Calculated properties

| Compound | Space group | System | Theory | Result | experimental value |
|---|---|---|---|---|---|
| TaNiSi2 | Pmn21 | (100) surface, 6.1 Å film | DFT-PBEsol | theoretical Eg 0.00 eV | - |
| ordered In0.5Al0.5Sb | P-4m2 | - | rSCAN | theoretical Eg 0.98 eV | - |
| MoSi2-type AlAu2(001) surface | I4/mmm | slab thickness = 17.5 Å | DFT-PBEsol | surface energy per unit area 1.45 J/m² | - |
| wurtzite gallium nitride(10-10) surface | P63mc | slab thickness = 8.4 Å | DFT-PBE | EA 4.15 eV | electron affinity 4.06 eV ((10-10) face, scanning tunnelling spectroscopy in vacuum) |